Simulation summary

Task: estimate the r²SCAN result for a Nb_Ti center (next to 6 N) in TiMoCN (space group P-3m1) (on 1 of 8 sublattice sites).
Answer: lattice constant a 2.917 Å, lattice constant c 11.09 Å, mean distance from the doped site to its 6 nearest neighbours 2.209 Å and change in volume per atom 0.684 %

Q: What does HSE give for a Br_O center (3-fold site) in hafnium niobium oxide HfNb3O6 (space group R-3) (on 1 of 24 sublattice sites)?
A: The lattice constant a is 8.195 Å, the lattice constant c is 14.58 Å, the mean distance from the doped site to its 3 nearest neighbours is 2.639 Å and the change in volume per atom is 2.159 %.

Q: What does HSE give for a Se_P center in thorium phosphide Th3P4 (space group I-43d) (on 1 of 16 sublattice sites)?
A: The calculated widest gap near the Fermi level is 0.635 eV and the calculated gap between filled and empty levels is 0.000 eV.
Measurements on undoped Th3P4 (I-43d) find a band gap of 0.44 eV (experimental value quoted from Schoenes et al.).

Q: What does PET-OMat-S (machine-learned potential) give for Ga substituting for Al (4-fold site) in PdAl4Si (space group R-3m) (1 in 16)?
A: The substitution energy is 0.1 eV.

Q: What does MS0 give for Nb12AlSi5C6 (space group P-62m)?
A: The volume is 14 Å³/atom.

Task: estimate the r²SCAN+rVV10 result for the zirconium titanium nickel antimonide Zr2TiNi4Sb4 (space group I-42m).
Answer: calculated widest gap near the Fermi level 0.635 eV and calculated gap between filled and empty levels 0.635 eV

Task: estimate the HISS result for the (110) surface of GdPd2In (space group Fm-3m) (7.1 Å film).
Answer: work function 3.5 eV

Task: estimate the MS-PBEl result for the Nb-Pd compound Nb5Pd2 (space group I4/mmm).
Answer: density of states within about 0.2 eV of the Fermi level 0.893 states/eV per atom

Q: What does GGA-PBEsol give for a neutral Ir vacancy in W2Ru3Ir3 (space group P-6m2) (24-atom cell, from the pure elements)?
A: The defect formation energy is 3.8 eV.

Q: What does r²SCAN give for Cs2K4I5Br (space group Amm2)?
A: The calculated band gap is 4.4 eV.

Task: estimate the GGA-PBEsol result for a Na_i^0 center in sodium zinc antimonide NaZnSb (space group P4/nmm) (-1.5% biaxial strain in the (001) plane, 24-atom supercell).
Answer: largest shift of a host atom 0.389 Å

Q: What does r²SCAN give for the Mn-Fe-Ni compound MnFeNi6 (space group P4/mmm)?
A: The density of states within about 0.4 eV of the Fermi level is 0.503 states/eV per atom, the spin polarisation near the Fermi level is -39.79 % and the largest spin moment on one atom is 3.655 μB.